Calculated properties

Crystal; Space group; Case; Theory; Remark; Computed energy band gap [eV]; experiment
tetragonal Pd1 V1; P4/nmm; -; hybrid DFT (HSE06); -; 0.0; -
hexagonal Au1 Ba1 Si1; P63/mmc; -; DFT (r2SCAN); -; 0.0; -
monoclinic Br2 Cd1 Cl2 K2; C2/m; -2.25% biaxial strain in the (001) plane, other dimensions held; MS0; -; 4.0; -
CdI2-type platinum(IV) oxide; -; -; DD-r2SCANH; -; 2.6; PtO2 (P-3m1): band gap 1.8 eV (nanostructure, quoted from Jin et al.)
ZrO2; C2/m; -; HSEsol; -; 5.6; ZrO2 (phase not stated): band gap 5.8 eV (gate oxide)
tetragonal Cd2 Cl2 F4 In1 Tl1; I4mm; at 1 GPa; RS-DDH+SOC; -; 3.4; -
hexagonal Au1 Nd2 Si2 Zn1; P-6m2; -; WC; -; 0.0; -
hexagonal Ge1 Nb1 W1; P-62m; -; DFT (r2SCAN); -; 0.0; -
cubic mercury peroxide; Pa-3; at 5 GPa; DFT-PBEsol; -; 0.0; -
tetragonal Br6 Nb1 V1; I4/mmm; -; DFT (r2SCAN); doubtful: so small a gap may close between the k-points; 0.1; -
tetragonal Mg2 N2 Zn1; I4/mmm; -1% uniaxial strain along [100]; TM; -; 0.2; -
orthorhombic In1 N4 Sc1 Y2; Cmmm; -2% uniaxial strain along [010]; DFT (r2SCAN); -; 1.2; -
monoclinic Al1 In3 S6; Cm; at 6 GPa; DD-RSH-CAM; doubtful: the cell's symmetry or starting geometry may have kept it from a lower structure; 1.3; -
TaMnRu2; P4/mmm; -; PBEsol+DMFT; -; 0.0; -
Li4Cl3Br; Pm-3m; -; hybrid DFT (HSE06); -; 7.3; -
tetragonal In3 Na1 P2 Te2; P-4m2; on the lattice of AgIn3P2Te2; hybrid DFT (HSE06); -; 1.6; -
tetragonal Ag1 S1 Tl1; P4/nmm; -; hybrid DFT (HSE06); -; 1.1; -
orthorhombic Mg1 O4 Sc1 W1; Imma; -; HISS; -; 0.0; -
trigonal Bi3 S1 Sb2; P-3m1; -; DFT (r2SCAN); -; 0.0; -
Mg4SbPN6; Cm; -; RS-DDH; -; 4.0; -
wurtzite beryllia; P63mc; +3.6% shear strain between [11-20] and [0001]; r2SCAN+rVV10; -; 8.4; unstrained BeO (P63mc): band gap 10.6 eV
Cd2HfSnO6; R3; -; hybrid DFT (HSE06); -; 3.6; -
monoclinic Pt3 S4 Te2; C2/m; -; HISS; -; 0.7; -
Mg2Si; Fm-3m; at 1.5 GPa; DFT-PBEsol; doubtful: the gap is so narrow that the bands may be crossed or inverted; 0.1; Mg2Si (Fm-3m) at ambient pressure: band gap 0.71 eV (polycrystal)